{"formula": "PbSnCdSe3", "sg": "I4mm", "xc": "HSE06", "atomic volume [Å³ per atom]": 27.0}
{"formula": "ZnAs2Te", "sg": "R3m", "case": "-0.5% (0001) biaxial strain", "xc": "PET-MAD-S 1.6+D3(BJ) (machine-learned potential)", "atomic volume [Å³ per atom]": 25.0}
{"formula": "cubic perovskite LaCoO3", "xc": "BLYP", "atomic volume [Å³ per atom]": 11.8, "lab value": "volume = 11.15 Å³/atom (diffraction)"}
{"formula": "MgMoIr2", "sg": "P4/mmm", "xc": "r2SCAN", "atomic volume [Å³ per atom]": 14.9}